{"formula": "BiSbSe2Te", "case": "I dopant on a Te site in a sheet, 25% I-doped", "xc": "PW91", "remark": "doubtful: the moment doesn't fit the electron count, so bands are partly filled on this k-mesh", "total magnetic moment per cell [μB]": 0.554, "largest local spin magnetic moment μ_spin [μB]": 0.032}
{"formula": "W2SSe3", "sg": "P21/m", "xc": "HSE06@PBE", "theoretical lowest direct band-gap energy E_dir [eV]": 1.611}
{"formula": "Sb2SeSTe", "sg": "P2/m", "xc": "DFT (LDA)", "average volume per atom [Å³ per atom]": 26}
{"formula": "4H-SnS2", "case": "sheet, 2-layer-thick film", "xc": "DFT (LDA)", "theoretical VBM–CBM gap [eV]": 1.3, "observed": "bulk SnS2 (4-layer polytype, P63mc): band gap 2.22 eV (optical absorption)"}
{"formula": "MoNbS2Se2", "sg": "P3m1", "case": "neutral Mo vacancy defect, periodic cell with 24 atoms", "xc": "r²SCAN+D3(BJ)-ATM", "electronic density of states near the Fermi level (within about 0.4 eV) [states/eV per atom]": 0.517}
{"formula": "SnGeO4", "sg": "Cmmm", "xc": "DFT-PBE", "lattice parameter a [Å]": 6.526, "b [Å]": 6.642, "lattice constant c [Å]": 3.082}
{"formula": "ordered PtIn1.5Al0.5", "sg": "Cmmm", "case": "(010)-oriented surface, 12.5 Å slab", "xc": "PET-OMat-S (machine-learned potential)", "surface energy per unit area [J/m²]": 0.9}
{"formula": "Cs2PbSnBr4Cl2", "sg": "I4/mmm", "xc": "DFT-r2SCAN", "volumetric mass density [g/cc]": 4.191, "average nearest-neighbour interatomic distance [Å]": 3.094, "lattice parameter a [Å]": 8.337, "lattice constant c [Å]": 11.20, "average bond length from Br to its 2 closest atoms [Å]": 2.947, "average bond length from Cl to its 2 closest atoms [Å]": 2.800}
{"formula": "KLiTa2O6", "sg": "R3", "case": "neutral Ta vacancy defect (site 1 of 2), periodic cell with 30 atoms", "xc": "DFT-r2SCAN", "total magnetic moment per cell [μB]": 5, "largest local spin magnetic moment μ_spin [μB]": 1.016}
{"formula": "xenotime YPO4", "sg": "I41/amd", "case": "(110)-oriented surface, 9.7 Å slab", "xc": "PBE0", "theoretical lowest direct band-gap energy E_dir [eV]": 7.171, "observed": "bulk YPO4 (I41/amd): optical gap 8.55 eV (powder, 7 K, exciton peak in VUV luminescence excitation spectrum)"}
{"formula": "NbW3", "sg": "Cmmm", "xc": "DFT-PBEsol", "electronic density of states near the Fermi level (within about 0.2 eV) [states/eV per atom]": 0.393, "average electron speed at the Fermi level [10⁵ m/s]": 7.464, "Hill shear modulus [GPa]": 131.1, "VRH-averaged elastic modulus E [GPa]": 341.0, "νH": 0.301, "longitudinal acoustic velocity (polycrystalline average) [km s⁻¹]": 5.253}
{"formula": "ThCu2", "sg": "P6/mmm", "case": "(11-20) surface, 10.8 Å film", "xc": "r²SCAN+SOC", "work function φ [eV]": 3.7}